Calculated properties

r²SCAN+rVV10 run on 2H-Si0.5Ge0.5 (remark: doubtful: it includes the strain energy of another functional's geometry) finished: relative energy vs. the Cm polymorph = 23.28 meV per atom
PET-OMAD-S (machine-learned potential) run on hexagonal perovskite MgCsCl3, (0001)-plane biaxial strain: -1.5% finished: minimum optical phonon frequency ω_min at the Γ point (imaginary modes negative) = 32.51 cm⁻¹
DFT (r2SCAN) run on ordered BaZr0.5Ti0.5O3 in P4mm, #99 (remark: doubtful: it includes the strain energy of another functional's geometry) finished: relative energy vs. the Fm-3m polymorph = -1.04 meV per atom
PET-OMat-S (machine-learned potential) run on copper zinc sulfide CuZnS2 in C2/m, #12 finished: bulk modulus K = 63 GPa
PET-MAD-S 1.6 (machine-learned potential) run on titanium silicide TiSi in Cmmm, #65, -1.6% axial strain in the [001] direction (remark: without LO-TO splitting) finished: highest Γ-point phonon frequency = 377 cm⁻¹
hybrid DFT (HSE06) run on sodium bismuth sulfide NaBiS2 in R-3m, #166 finished: calculated E_g (direct) = 2.266 eV; vs experimental value: NaBiS2 (alloy, Fm-3m): band gap = 1.4 eV (nanostructure, optical absorption)
DFT-PBEsol run on tantalum niobium vanadium oxide Ta2NbVO10 in Pmm2, #25 finished: length of lattice vector a = 3.731 Å, b = 7.307 Å, lattice constant c = 6.132 Å, D_calc = 6.613 g/cm^3, average nearest-neighbour interatomic distance = 1.874 Å
DFT-PBEsol run on molybdenum tungsten nitride MoW2N3 in P-62c, #190, (11-20)-plane biaxial strain: +2% finished: length of lattice vector a = 4.989 Å, lattice constant c = 5.835 Å, D_calc = 13.58 g/cm^3, average nearest-neighbour interatomic distance = 2.112 Å, shortest N nearest-neighbour distance = 2.105 Å, largest N–ligand distance in the first coordination shell = 2.407 Å
HSE06@PBE run on ordered In0.5Al0.5N in P3m1, #156, (0001)-plane biaxial strain: -0.5% finished: calculated electronic band gap = 2.04 eV; vs experimental value: In0.5Al0.5N (alloy, wurtzite, P63mc): optical gap = 2.56 eV (film, sputtered on sapphire, degenerate n-type 10^20-10^21 cm-3, Burstein-Moss shifted)
SevenNet-l3i5 (machine-learned potential) run on Zr4C3N in R-3m finished: atomic volume = 13.0 Å^3/atom
hybrid DFT (HSE06) run on lithium iron palladium oxide Li3Fe3PdO8 in R-3m, #166 finished: maximum local spin moment = 4.197 μB
DFT-PBE run on tin zinc selenide Sn2ZnSe3 in P-3m1, #164 finished: minimum optical phonon frequency ω_min at the Γ point (imaginary modes negative) = -129.2 cm⁻¹
PET-OMat-S (machine-learned potential) run on ordered Ta0.5Nb0.5N in P4/mmm, #123 (remark: without LO-TO splitting) finished: highest Γ-point phonon frequency = 432 cm⁻¹
DFT-PBE run on Ba2AlTaO6 in P4/mmm finished: minimum optical phonon frequency ω_min at the Γ point (imaginary modes negative) = 98.25 cm⁻¹, average high-frequency dielectric constant = 4.898, n_∞ (orientational average) = 2.213
DFT-PBEsol run on GeSi2S6 in C222 finished: atomic volume = 27.2 Å^3/atom
vdW-DF2 run on Si2GeO6 in C2, #5 finished: effective mass of electrons = 0.57 mₑ
PET-MAD-S 1.6 (machine-learned potential) run on indium gallium aluminum arsenide In2GaAl3As6 in Cm, #8 finished: heat of formation = -0.48 eV/atom
DFT-PBEsol run on cobalt vanadium silicide Co3V2Si4 in P-3m1, #164 finished: heat of formation = -0.39 eV/atom
DFT (LDA) run on MgHg2STe2 in Imm2, #44, +1% axial strain in the [100] direction finished: total energy per atom referenced to zero strain = 0.373 meV per atom, uniaxial stress (tension positive) = 0.439 GPa
HSE06@PBE run on YSeH in P-6m2, #187, +1.2% axial strain in the [11-20] direction finished: calculated electronic band gap = 2.23 eV
PET-OMat-S (machine-learned potential) run on HfNbO4 in R-3m, -3% biaxial strain in the (0001) plane finished: total energy per atom referenced to zero strain = 23.27 meV per atom, mean in-plane normal stress in the tension-positive convention = -11.09 GPa
DFT-PBEsol run on scandium aluminum indium oxide ScAlIn2O6 in R3, #146, -4.5% axial strain in the [0001] direction finished: effective mass of electrons = 0.33 mₑ
PET-OMat-S (machine-learned potential) run on Ti2Si3C5 in R3m, +1.2% biaxial strain in the (0001) plane finished: atomic volume = 11.8 Å^3/atom
r²SCAN+rVV10 run on ordered W0.25Mo0.75Te2 in Pmm2, #25, +2% equibiaxial strain in (010), other strain components zero finished: calculated E_g (direct) = 0.900 eV
DFT (LDA) run on MoO3-II, +0.5% axial strain in the [010] direction finished: total energy per atom referenced to zero strain = 0.252 meV per atom, uniaxial stress (tension positive) = 1.371 GPa
PET-OMat-S (machine-learned potential) run on ordered Cd0.5Zn0.5WO4 in P2, #3, -3% axial strain in the [010] direction finished: atomic volume = 12.3 Å^3/atom
PET-MAD-S 1.6 (machine-learned potential) run on Ni2AuSn in Cmcm, -1.2% uniaxial strain along [100] finished: total energy per atom referenced to zero strain = 0.198 meV per atom, uniaxial stress (tension positive) = -0.387 GPa
DFT (LDA) run on indium sulfide InS in R3m, #160 (remark: without LO-TO splitting) finished: highest Γ-point phonon frequency = 299 cm⁻¹; vs experimental value: InS (Pnnm): highest zone-centre phonon = 317.6 cm⁻¹ (single crystal, 300 K, Raman scattering)
DFT-PBEsol run on Ac3In in P63/mmc finished: calculated electronic band gap = 0.00 eV
DFT-PBEsol run on silver indium sulfide AgInS2 in R-3m, #166 finished: relative energy vs. the I-42d polymorph = 44.34 meV per atom
MACE-MPA-0 (machine-learned potential) run on Sn2Si3C5 in R3m, +3% biaxial strain in the (10-10) plane finished: atomic volume = 13.3 Å^3/atom
HSE06@PBE run on ordered Ga1.5Al0.5O3 in Cm, #8 finished: calculated E_g (direct) = 4.282 eV; vs experimental value: Ga1.5Al0.5O3 (alloy, monoclinic beta, C2/m): band gap = 5.15 eV (film, XPS energy loss onset)